Within PBEsol, zinc-blende InP [F4̄3m, No. 216] ([111] axis strained uniaxially by +1.2%) is found to have a bulk modulus of 65 GPa. Experiment gives unstrained InP (cubic, F-43m) a bulk modulus of 71 GPa. InAlO3 [R3m] was studied in MACE-MPA-0 (machine-learned potential), where its bulk modulus equals 178 GPa. Within PBEsol, Hf3TiC4 [Pm-3m] is found to have a bulk modulus of 254 GPa. Al₂RuTa [I4̄m2, No. 119] was studied in PBEsol, where its bulk modulus equals 189 GPa. Within PBEsol, 2H-CuGaO2 [P63/mmc] is found to have a bulk modulus of 168 GPa. Measurements on CuGaO2 (delafossite, R-3m) find a bulk modulus of 202 GPa (powder). Within PET-OMAD-S (machine-learned potential), 2H-Ge (external pressure of 3 GPa) is found to have a bulk modulus of 79 GPa. Experiment gives Ge (diamond structure, Fd-3m) at ambient pressure a bulk modulus of 77 GPa (single crystal). Na [Im-3m] was studied in PBEsol, where its bulk modulus equals 8 GPa. Measurements on it find a bulk modulus of 6.6 GPa (bcc, single crystal, 300 K, adiabatic). TaHfC [R3m, No. 160] was studied in PET-OMAD-S (machine-learned potential), where its bulk modulus equals 167 GPa.